DFT results

1. magnesium pyrovanadate (Mg2V2O7) [C2/c]: GW (G₀W₀@r²SCAN) calculated electronic band gap 5.86 eV
2. cristobalite-type boron arsenate: r²SCAN+rVV10 enthalpy of formation -1.85 eV/atom
3. Sc6Ir2O [P21/c]: Meep, on r²SCAN dense-line contrast of the mask 94.1 %, mask-induced best-focus difference between two pitches 9.5 nm
4. (114)-oriented W3Ge4 surface [I4/mmm]: r2SCAN specific surface energy 1.75 J/m²
5. Sc2Ni2Zn [P4/mbm]: r2SCAN enthalpy of formation -0.43 eV/atom
6. BaPb6Sn2 [P4/mmm]: r2SCAN α²F-weighted log-average phonon energy from r2SCAN 4.9 meV, clean-limit London penetration depth (r2SCAN) 62 nm, coherence length ξ of the defect-free superconductor calculated with the r2SCAN functional 173 nm, superconducting gap variation over the Fermi surface (r2SCAN) 41 %, electron–phonon coupling constant times mean square phonon energy in r2SCAN 36 meV²
7. (010)-oriented BeGeSbP surface [Cc]: r2SCAN IP 4.99 eV
8. clinopyroxene NaCrGe2O6: Boltzmann equation in r²SCAN+U (remark: without scattering by spins) lattice thermal conductivity anisotropy κ_max/κ_min at room temperature (r2SCAN+U, BTE) 1.55, lowest directional κ_L at room temperature (r2SCAN+U, phonon BTE) 3.67 W/m-K, mean phonon thermal conductivity κ_ph at room temperature calculated using r2SCAN with a Hubbard U correction 4.45 W/m-K
9. Sc3Zr5N8 [R-3m]: r2SCAN net magnetization 0.00 μ_B/atom
10. silver aluminum telluride (AgAlTe2) [P-4m2]: HSE06 calculated direct band gap 1.43 eV; vs experiment: AgAlTe2 (I-42d): band gap = 2.27 eV (300 K, room-temperature measurement quoted from Tell et al.)
11. PbTaS2 [P6_3/mmc]: r²SCAN, from the Fermi surface mean plasma energy ħω_p 4.47 eV
12. CuZn2GaTe4 [I-42m]: strained cells' levels (r²SCAN, without spin-orbit coupling) deformation potential constant E_1 for electrons 5.1 eV